Simulation summary

magnesium metagermanate [C2/m] by RPBE → computed E_g (direct) 2.478 eV; vs experimental value: MgGeO3 (Pbca): optical gap 5.68 eV (polycrystal, 295 K, diffuse reflectance)
CdCl2 [R-3m], sheet, 1 layer by LDA → computed E_g (direct) 3.954 eV; vs experimental value: bulk CdCl2 (R-3m): band gap 6.4 eV (single crystal, near-normal-incidence reflectance)
Ga2InP2As [Imm2] by HSE06@PBE → computed E_g (direct) 1.184 eV
Al2InScN4 [P3m1] by HSE06 → computed E_g (direct) 2.698 eV
Ga4In2Se3S3 [Cm], 2D sheet, 2L by HSE06@PBE → computed E_g (direct) 2.316 eV
Al6As2PSb3 [Cm] by PBEsol → computed E_g (direct) 0.400 eV
Hg2PBr [R3m], (11-20) slab, film 6.5 angstroms in thickness by PW91 → computed E_g (direct) 1.861 eV
ordered MoS0.5Se1.5 [P2_1/m], 2D sheet, 2L by HSE06@PBE → computed E_g (direct) 1.795 eV
magnesium germanium nitride [P3m1], (11-20) slab, film 8.0 angstroms in thickness by revPBE+D3(BJ) → computed E_g (direct) 0.897 eV; vs experimental value: MgGeN2 (Pna21): band gap 4.28 eV (film, optical transmittance)
ordered GaTe0.5Se0.5 [P3m1] by HSE06@PBE → computed E_g (direct) 0.929 eV; vs experimental value: GaTe0.5Se0.5 (alloy, monoclinic, C2/m): band gap 1.8 eV (nanostructure, photoluminescence)
lonsdaleite (carbon) by r2SCAN+D4 → computed E_g (direct) 5.195 eV; vs experimental value: C (diamond, Fd-3m): smallest direct gap 7.4 eV (300 K)
CdHgSSe [R3m], (11-20) surface, 6.4 Å film by HSE03 → computed E_g (direct) 1.782 eV
ordered Hf0.5Zr0.5O2 [I4_1/a], (110) slab, film 3.6 angstroms in thickness by RPBE → computed E_g (direct) 3.858 eV
rhombohedral AlBiO3 by PBE0 → computed E_g (direct) 4.977 eV
hafnium dioxide, (100) slab, approx. thickness 8 Å, Se instead of the outermost O by HSE06@PBE → computed E_g (direct) 1.750 eV
CdCl2-type cadmium dibromide [R-3m], 2D sheet, 2L by HSEsol → computed E_g (direct) 4.205 eV; vs experimental value: bulk CdBr2 (R-3m): band gap 4.5 eV
chalcopyrite CGSe, (110) slab, film 4.0 angstroms in thickness by RPBE → computed E_g (direct) 2.055 eV; vs experimental value: bulk CuGaSe2 (chalcopyrite, I-42d): band gap 1.73 eV (low temperature)
ordered Hf0.5Zr0.5Se2 [C2/m], 2D sheet, 1 layer thick by HSEsol → computed E_g (direct) 1.042 eV
Pb3SSeTe [P3m1], (11-20) surface, 8.7 Å film by HSE06@PBE → computed E_g (direct) 1.657 eV
chalcopyrite AISe [I-42d], (110) slab, film 6.6 angstroms in thickness by HSE06 → computed E_g (direct) 2.214 eV; vs experimental value: bulk AgInSe2 (chalcopyrite, I-42d): band gap 1.25 eV
magnesium zirconium trioxide [R3c] by HSE06@PBE → computed E_g (direct) 6.771 eV
Y2OTe2 [P-6m2] by LDA → computed E_g (direct) 0.769 eV
Cd5S3Se2 [R3m], (11-20) surface, 8.4 Å film by PBEsol → computed E_g (direct) 1.508 eV
δ-GaSe [P63mc], sheet, 1 layer by PBE+D3(BJ) → computed E_g (direct) 2.164 eV; vs experimental value: GaSe (P63mc): band gap 2.3 eV (film, 3 layers, 77 K, scanning tunnelling spectroscopy)